First-principles data

B_Al× (site 1 of 5) in Al5As3BN3 (P3m1) (48-atom cell, chemical potentials of the pure elements) was studied in MACE-MPA-0 (machine-learned potential), where its energy of formation equals 3.55 eV.
InGaAlAs3 (P3m1) was studied in DFT-r2SCAN, where its length of lattice vector a equals 4.114 Å and its c equals 10.08 Å.
Re_Pt in L12 Pt3V (1/24 substitution) was studied in DFT-PBEsol, where its length of lattice vector a equals 3.866 Å, its mean dopant-site bond length (CN = 12) equals 2.701 Å and its ΔV_atom/V_atom equals -0.317 %.
A 2D form of AuHS (Aem2) (layer count 3) was studied in DFT-r2SCAN, where its ionization potential (IP) equals 5.01 eV.
V_O× (site 4 of 7) in BaCuO7P2 (P-1) (calculated in a cell of 44 atoms) was studied in DFT-r2SCAN (remark: doubtful), where its calculated widest gap in the density of states around E_F equals 2.964 eV.
BiInSb2Se6 (Cm) was studied in HSEsol, where its calculated band-gap energy equals 0.98 eV.
A neutral Cl interstitial in elpasolite Cs2NaLaCl6 (Fm-3m) (30-atom cell, from the pure elements) was studied in DFT-r2SCAN (remark: doubtful: the cell's symmetry or starting geometry may have kept it from a lower structure), where its energy of formation equals 1.36 eV.
SiSnY (Fdd2) was studied in DFT-PBEsol (remark: doubtful: the cell and its end members may not have kept one structure), where its alloy formation enthalpy from the I41/amd parent compounds YSi2 and YSn2 equals 77.78 meV per atom.
Within DFT-r2SCAN, a CoFeTiV(1 1 0) slab (F-43m) (film thickness 6.1 Å) (remark: doubtful) is found to have a total magnetic moment per atom of 0.09 Bohr magnetons per atom.
Within DFT-PBEsol, Sb_Te× (3-fold site) in a sheet of Bi2Sb2Se3Te3 (20-atom cell, chemical potentials of the pure elements) (remark: doubtful) is found to have an energy of formation of 1.16 eV.
Within PBEsol+DMFT, Zr substituting for Nb in cubic perovskite BaNbO3 (Pm-3m) (14.3% Zr) is found to have a max. long-lived d moment (PM state) of 0.198 μB and a largest unscreened (instantaneous) d-shell local moment of 1.485 μB.
Within HISS, 14H-PbI2 (P3m1) is found to have a calculated band-gap energy of 3.15 eV. As measured, PbI2 (P-3m1) has a band gap of 2.55 eV (a direct gap, at about 4 K, from the exciton series).
Within DFT-HSE06, a C4Ta3Ti(11-20) slab (R-3m) (film thickness 4.7 Å) is found to have a work function of 4.05 eV.
H_i× in N3Ti2Zr (P-3m1) (48-atom cell, chemical potentials of the pure elements) was studied in GAM (remark: doubtful: it includes the strain energy of another functional's geometry), where its energy of formation equals 1.99 eV.
Zr_W (site 5 of 6) in MoTa3W12 (C2/m) (1/36 substitution) was studied in r2SCAN+D3(BJ)+SOC (remark: doubtful: it includes the strain energy of another functional's geometry), where its substitution energy equals 0.91 eV.
S_O in zircon-type O4ScV (I4_1/amd) (1/24 substitution) was studied in DFT (LDA) (remark: doubtful: it includes the strain energy of another functional's geometry), where its substitution energy equals 4.36 eV.
Au3CuPd2Sn6 (C2/m) was studied in PET-OMat-S (machine-learned potential), where its lowest q = 0 optical phonon frequency ν_opt (minus sign if imaginary) equals 30.33 1/cm.
The (11-20) surface of YNi2CuGa4 (R-3m) (6.1 Å film) was studied in vdW-DF2, where its mean density of states in a window of roughly ±0.2 eV centred on E_F equals 0.450 states/eV per atom.
Within DFT-r2SCAN, a (010) film of Cu2SiS3 (about 11 Å thick (on the ordered crystal's own axes), with Se for the outermost S) is found to have an ionization potential (IP) of 4.48 eV.
Within HSEsol, V_Se× (site 1 of 3) in Mo2Se3Te (P3m1) (calculated in a cell of 24 atoms) is found to have a calculated widest gap in the density of states around E_F of 0.453 eV and a calculated energy of the lowest unoccupied state relative to the highest occupied state of 0.453 eV. Experimentally, Mo2Se3Te (alloy, P63/mmc) has an optical gap of 1.42 eV (1 layer, photoluminescence peak).
Within DFT (LDA), V_As× in AsN2U2 (P-3m1) (calculated in a cell of 30 atoms) is found to have a mean density of states in a window of roughly ±0.4 eV centred on E_F of 1.942 states/eV per atom, a spin polarisation near the Fermi level of 52.76 %, a total spin magnetic moment of the cell of 18.01 μB and a largest local spin magnetic moment μ_spin of 1.182 μB.
Ge2Ir2Sr (I4/mmm) was studied in DFT-r2SCAN, where its E_form equals -0.72 eV/atom.
S_Se× in Hg2SSe (P3m1) (36-atom cell, chemical potentials of the pure elements) was studied in optB88-vdW (remark: doubtful: it includes the strain energy of another functional's geometry), where its energy of formation equals -0.32 eV.
Within DFT-HSE06, V_Se× in CsRbSeTe (P3m1) (calculated in a cell of 36 atoms) is found to have a calculated widest gap in the density of states around E_F of 1.539 eV and a calculated energy of the lowest unoccupied state relative to the highest occupied state of 1.539 eV.
V_La× in LaP2Rh2 (P4/nmm) (calculated in a cell of 40 atoms) was studied in DFT-r2SCAN, where its mean density of states in a window of roughly ±0.4 eV centred on E_F equals 0.545 states/eV per atom.
an AlAu2BaGa(1 0 0) slab (P4/nmm) (film thickness 9.2 Å) was studied in HISS, where its calculated band-gap energy equals 0.00 eV.
Within DFT-r2SCAN, CrNi2 (I4/mmm) is found to have a mean density of states in a window of roughly ±0.2 eV centred on E_F of 1.089 states/eV per atom and an average Fermi velocity of 2.997 10⁵ m/s.
LiSe4TiV (Cm) was studied in MACE-MPA-0 (machine-learned potential), where its E_form equals -1.03 eV/atom.
Al_V× in Al2Co9V (P4/mmm) (calculated in a cell of 48 atoms) was studied in DFT-r2SCAN (remark: doubtful), where its average outward displacement of the defect's nearest neighbors equals 0.015 Å and its largest atomic shift in the host crystal equals 0.018 Å.
Fe2O6Sr (P-31m) was studied in DFT-r2SCAN (remark: doubtful), where its CBM effective mass equals 1.76 m_0.
I_Br in vacancy-ordered double perovskite Br6Cs2Te (1/24 substitution) was studied in optPBE-vdW, where its substitution energy equals 0.40 eV.
Within r2SCAN+rVV10, a CdKNaS4Sn(1 0 0) slab (I-4) (film thickness 7.0 Å) is found to have a surface energy per unit area of 0.42 J m-2.